First-principles data

With DFT-PBEsol, we obtain for CCrN$_2$Nb$_2$ (space group Immm) (+1.2% biaxial strain in the (001) plane) a net spin moment of 0.33 μB/atom.
With PET-MAD-S 1.6 (machine-learned potential), we obtain for InLiO (space group P4/mmm) (-1.6% biaxial strain in the (110) plane) a wavenumber of the lowest-lying optical phonon at the Brillouin zone centre (negative if imaginary) of 86.96 cm^-1.
With HSE06@PBE, we obtain for Cd3ZnS4 (space group Cm) (+1.2% uniaxial strain along [100]) a calculated direct band gap of 2.179 eV.
With rigid-ion Morse (force field), we obtain for SnGeO4 (space group Cmmm) (+4.5% uniaxial strain along [100]) a strain-induced change in total energy of 22.66 meV per atom and a longitudinal stress in uniaxial tension (+) or compression (−) of 14.59 GPa.
With DFT-PBEsol, we obtain for FeMnNi$_2$ (space group Pmmm) (-2% biaxial strain in the (001) plane) a maximum distance from Mn to its first-shell neighbors of 2.514 Å and a lattice strain perpendicular to the (001) planes of 1.363 %.
In the lab, unstrained LaPt5 (P6/mmm) shows a volume of 18.42 Å³/atom (diffraction). Calculations on LaPt$_5$ (space group P6/mmm) (-1.6% uniaxial strain along [1-100]) with DFT-r2SCAN yield a volume per atom of 18.6 Å^3/atom.
Calculations on tetragonal CaO$_3$Ti perovskite (+2.4% biaxial strain in the (001) plane) with DFT-PBEsol yield a strain-induced change in total energy of 11.93 meV per atom and an average of the two in-plane principal stresses (tension taken as positive) of 7.188 GPa.
Calculations on In7GaNSb7 (space group Cm) with DFT-PBE (remark: doubtful: it includes the strain energy of another functional's geometry) yield a formation enthalpy of 0.02 eV atom⁻¹.
Calculations on S$_2$Se$_3$Sn$_5$ (space group R$\bar{3}$m) (-1% uniaxial strain along [100]) with CHGNet 0.3.0 (machine-learned potential) yield a volume per atom of 26.7 Å^3/atom.
Calculations on YTlOSe (space group Pmm2) (-0.8% biaxial strain in the (010) plane) with DFT-PBE yield an average electron effective mass of 0.43 mₑ.
Calculations on zincblende CdS with PBE+D3 (remark: doubtful: it includes the strain energy of another functional's geometry) yield an E − E(R3m, form 1) of 0.28 meV per atom.
With PBE+U, we obtain for rutile MnF2 (space group P42/mnm) (+3.6% biaxial strain in the (001) plane) (remark: not the ground state) a net spin moment of 1.67 μB/atom.
Calculations on BrCo$_2$P (space group P$\bar{6}$m2) with DFT-PBE yield a unit cell dimension a of 3.260 Å, a cell length c of 6.296 Å, a ρ of 6.557 g cm⁻³, an average nearest-neighbor distance of 2.353 Å, a shortest Br nearest-neighbour distance of 2.702 Å and a maximum distance from Br to its first-shell neighbors of 2.702 Å.
In experiments on CSi (3C, F-43m) at ambient pressure, the static permittivity is 9.7 (300 K). Calculations on zincblende CSi (at 6 GPa) with PBEsol+D3(BJ) yield an ε$_s$ of 10.2.
Calculations on stishovite (O$_2$Si) (space group P4$_2$/mnm) with DFT-PBE (remark: doubtful) yield a total-energy difference E − E_P1 of 155.2 meV per atom.
With PBE0, we obtain for BaCO$_3$ (space group Pnma) a calculated direct band gap of 7.078 eV.
With rigid-ion Morse (force field), we obtain for SnO2 (space group I4/m) (+0.8% uniaxial strain along [001]) a strain-induced change in total energy of 0.843 meV per atom and a longitudinal stress in uniaxial tension (+) or compression (−) of 2.245 GPa.
When unstrained OZn (zinc blende, F-43m) is measured, the band gap is 3.27 eV. Calculations on zincblende OZn (-1.5% biaxial strain in the (111) plane) with GW (G0W0@PBE) yield a calculated direct band gap of 1.704 eV.
Calculations on C$_{14}$GeSn (space group P$\bar{4}$2m) with GFN1-xTB (tight binding) yield a calculated direct band gap of 3.368 eV.
Calculations on B$_2$FeNi (space group Pmn2$_1$) (+1% biaxial strain in the (001) plane) with DFT-PBEsol yield a strain-induced change in total energy of 2.453 meV per atom and an average of the two in-plane principal stresses (tension taken as positive) of 5.001 GPa.
With DFT-r2SCAN, we obtain for Ba$_2$O$_6$SbTa (space group P4/mmm) (remark: doubtful: it includes the strain energy of another functional's geometry) a formation enthalpy of -2.68 eV atom⁻¹.
Calculations on Cd2Zn3S5 (space group R3m) (+1.2% biaxial strain in the (0001) plane) with DFT-PBE yield a directionally averaged hole effective mass (harmonic mean) of 0.383 mₑ, a strain-induced change in total energy of 2.241 meV per atom and an average of the two in-plane principal stresses (tension taken as positive) of 1.296 GPa.
Calculations on O$_4$TaV (space group P2$_1$/c) with LAK yield a net spin moment of 0.33 μB/atom.
Calculations on 1T-HfSe2 (space group P-3m1) with PBE+D3(BJ) yield a C$_{33}$ of 46.23 GPa, a C$_{44}$ of 14.25 GPa and a Poisson's ratio (Hill) of 0.204.
Calculations on MoSSe (space group P$\bar{6}$m2) (-0.75% biaxial strain in the (0001) plane) with GFN1-xTB (tight binding) (remark: doubtful: it relaxed to a cell whose proportions differ from the given one's by over 8%) yield a directionally averaged hole effective mass (harmonic mean) of 1.501 mₑ, a strain-induced change in total energy of 1.141 meV per atom and an average of the two in-plane principal stresses (tension taken as positive) of -1.303 GPa.
With PET-OMat-S (machine-learned potential), we obtain for TaNbN2 (space group Fdd2) a polycrystalline transverse sound velocity of 4.404 km s⁻¹ and a Θ$_D$ (elastic) of 652.3 K.
Experiment gives unstrained Fe3Pt (Pm-3m) a volume of 14.49 Å³/atom (diffraction). With CHGNet 0.3.0 (machine-learned potential), we obtain for L12 Fe$_3$Pt (+2% biaxial strain in the (001) plane) a volume per atom of 13.0 Å^3/atom.
Calculations on O$_9$Pb$_3$SnZr$_2$ (space group P4/mmm) (at 3 GPa) with DFT-r2SCAN yield a volume per atom of 13.9 Å^3/atom.
In the lab, Al0.5In0.5N (alloy, wurtzite, P63mc) shows an optical gap of 2.56 eV (film, sputtered on sapphire, degenerate n-type 10^20-10^21 cm-3, Burstein-Moss shifted). Calculations on AlInN$_2$ (space group P3m1) with HSE03 yield a calculated direct band gap of 1.966 eV.
Calculations on MoSSe$_3$W (space group P3m1) (-0.75% biaxial strain in the (0001) plane) with PBE+D3(BJ) yield a lattice strain perpendicular to the (0001) planes of 0.290 %.
Calculations on CrMo$_4$N$_6$Zr (space group P3m1) with PET-OMat-S (machine-learned potential) yield a wavenumber of the lowest-lying optical phonon at the Brillouin zone centre (negative if imaginary) of 90.54 cm^-1.
Calculations on Al$_2$Ni$_3$Ti$_3$ (space group Pm) with DFT-PBEsol yield a density of states N(E) averaged over approximately E$_F$ ± 0.2 eV of 0.881 states/eV per atom.